DFT results

brownmillerite-type Sr2Co2O5 (space group #46) was studied in HSE06+D3, where its C33 equals 211 GPa, its C44 equals 57.3 GPa and its C66 equals 65.2 GPa.
Ti2GeC MAX phase was studied in r2SCAN+D4, where its C33 equals 320 GPa, its C44 equals 128 GPa and its C66 equals 113 GPa.
Within r2SCAN+rVV10, hexagonal chromium monohydride is found to have a C33 of 207 GPa, a C44 of 115 GPa and a C66 of 105 GPa.
cubic cerium monosulfide (space group #225) was studied in r2SCAN+D4, where its C33 equals 202 GPa, its C44 equals 26.8 GPa and its C66 equals 26.8 GPa.
Within AM05, antifluorite Na2S (space group Fm-3m) is found to have a C33 of 53.4 GPa, a C44 of 17.1 GPa and a C66 of 17.1 GPa. In the lab, it shows a C44 of 21.3 GPa (antifluorite).
rhodochrosite (manganese carbonate) was studied in PBE0, where its C33 equals 124 GPa, its C44 equals 40.5 GPa and its C66 equals 61.0 GPa. As measured, it has a C33 of 133 GPa (Brillouin scattering), a C44 of 44.5 GPa (Brillouin scattering) and a C66 of 66 GPa (Brillouin scattering).
Within PBE+D3, magnesite (magnesium carbonate) (space group #167) is found to have a C33 of 148 GPa, a C44 of 54.3 GPa and a C66 of 89.0 GPa. Experiment gives it a C33 of 156 GPa (magnesite), a C44 of 54.8 GPa (magnesite) and a C66 of 93 GPa (Brillouin scattering).
cubic FeV2O4 (space group #227) was studied in B3LYP, where its C33 equals 232 GPa, its C44 equals 84.8 GPa and its C66 equals 84.8 GPa.
Within BEEF-vdW, portlandite (calcium hydroxide) is found to have a C33 of 20.8 GPa, a C44 of 8.0 GPa and a C66 of 32.6 GPa. In the lab, it shows a C33 of 32.6 GPa (portlandite), a C44 of 12 GPa (portlandite, single crystal, Brillouin spectroscopy) and a C66 of 36.3 GPa (single crystal, Brillouin scattering).
Within AM05, cubic strontium nitrate (space group #205) is found to have a C33 of 38.4 GPa, a C44 of 15.1 GPa and a C66 of 15.1 GPa. Measurements on it find a C44 of 15.9 GPa (293 K, ultrasonic).
Within LDA, rhombohedral antimony (space group #166) is found to have a C33 of 58.7 GPa, a C44 of 45.5 GPa and a C66 of 41.9 GPa. Measurements on it find a C33 of 45 GPa (single crystal, 295 K), a C44 of 39.5 GPa (295 K, quoted from Pace et al.) and a C66 of 34.2 GPa (single crystal, 298 K).
Gd3Ga5O12 (space group Ia-3d) was studied in r2SCAN+D3, where its C33 equals 290 GPa, its C44 equals 89.5 GPa and its C66 equals 89.5 GPa. As measured, it has a C44 of 90.2 GPa (ultrasonic velocities).
Within HSEsol, wolframite indium tantalate is found to have a C33 of 330 GPa, a C44 of 82.7 GPa and a C66 of 81.9 GPa.
ZB indium arsenide was studied in vdW-DF3-opt2, where its C33 equals 73.2 GPa, its C44 equals 33.7 GPa and its C66 equals 33.7 GPa. When it is measured, the C44 is 39.6 GPa (single crystal, 298 K, adiabatic).
half-Heusler ZrCoSb was studied in HSEsol, where its C33 equals 326 GPa, its C44 equals 80.7 GPa and its C66 equals 80.7 GPa.
Within vdW-DF-cx, cubic iridium triarsenide (space group #204) is found to have a C33 of 272 GPa, a C44 of 83.2 GPa and a C66 of 83.2 GPa.
Within AM05, Nb2CAs MAX phase is found to have a C33 of 356 GPa, a C44 of 183 GPa and a C66 of 120 GPa.
zinc blende gallium antimonide (space group #216) was studied in BEEF-vdW, where its C33 equals 66.3 GPa, its C44 equals 34.6 GPa and its C66 equals 34.6 GPa. In experiments on GaSb (F-43m), the C44 is 43.3 GPa (cubic, 298 K).
alpha-calcium was studied in optB88-vdW, where its C33 equals 22.1 GPa, its C44 equals 10.5 GPa and its C66 equals 10.5 GPa. In the lab, it shows a C44 of 14 GPa (single crystal).
monoclinic lanthanum phosphate (space group #14) was studied in GGA-PBEsol, where its C33 equals 179 GPa, its C44 equals 45.8 GPa and its C66 equals 45.9 GPa.
Within revPBE, bertrandite Be4Si2O7(OH)2 is found to have a C33 of 217 GPa, a C44 of 83.9 GPa and a C66 of 59.9 GPa.
Within revPBE, rutile magnesium fluoride (space group #136) is found to have a C33 of 175 GPa, a C44 of 47.7 GPa and a C66 of 77.3 GPa. As measured, it has a C33 of 201 GPa (single crystal), a C44 of 56.4 GPa (tetragonal, single crystal, 298 K) and a C66 of 96 GPa (single crystal).
Within AM05, cubic lithium iodide is found to have a C33 of 34.7 GPa, a C44 of 14.2 GPa and a C66 of 14.2 GPa. In the lab, it shows a C44 of 13.5 GPa (rock salt, single crystal).
PdCrO2 (space group R-3m) was studied in r²SCAN, where its C33 equals 544 GPa, its C44 equals 47.9 GPa and its C66 equals 75.0 GPa.